tetragonal Rh6SbTa (P4/mmm), superlattice with a 1 + 1 repeat by r2SCAN+rVV10 -> DOS within ~0.4 eV of EF 0.615 states/eV per atom
hexagonal Ag2CuIn4Ni (P-6m2), superlattice with a 1 + 1 repeat by MACE-MPA-0 (machine-learned potential) -> elastic stiffness coefficient c44 15.32 GPa, Voigt-Reuss-Hill Poisson ratio ν_VRH 0.434
tetragonal Cu2InZr3 (P4/mmm) by r2SCAN -> theoretical band gap Eg 0.00 eV
HfGeO4 (I41/amd) by HSE06 -> volume 11.5 Å3/atom; vs observed: HfGeO4 (I41/a): volume 10.34 Å³/atom (diffraction)
tetragonal Ge2Ta2TiZr (I4mm) by r2SCAN -> DOS within ~0.4 eV of EF 0.511 states/eV per atom
cubic Pt4SnU (F-43m) by LDA -> DOS within ~0.4 eV of EF 1.528 states/eV per atom, spin polarisation of the electronic states near the Fermi level 63.24 %, highest spin moment of any atom 1.829 μ_B
ZrNi2Ge2 (I4/mmm) by r2SCAN -> volume 14.6 Å3/atom
orthorhombic Co2Ni2SnU (Imm2), superlattice with a 1 + 1 repeat by HSE06 (remark: doubtful: it includes the strain energy of another functional's geometry) -> E_form 0.10 eV atom⁻¹
monoclinic Rh2S2SiSn (P2_1), superlattice with a 2 + 2 repeat by PBEsol -> E_form -0.59 eV atom⁻¹
tetragonal CoPt2 (I4/mmm) by PBEsol -> volume 13.6 Å3/atom
tetragonal Fe3NiPd4 (I4/mmm) by mBEEF -> net magnetic moment μ 1.47 μB per atom
YSiGe (P6/mmm), 1 + 1 superlattice by r2SCAN -> D_calc 5.137 g/cm³, mean nearest-neighbor separation 2.658 angstrom, a-axis length 4.232 angstrom, lattice constant c 7.904 angstrom, mean interatomic distance between silicon and its 3 nearest neighbouring atoms 2.443 angstrom, mean interatomic distance between germanium and its 3 nearest neighbouring atoms 2.443 angstrom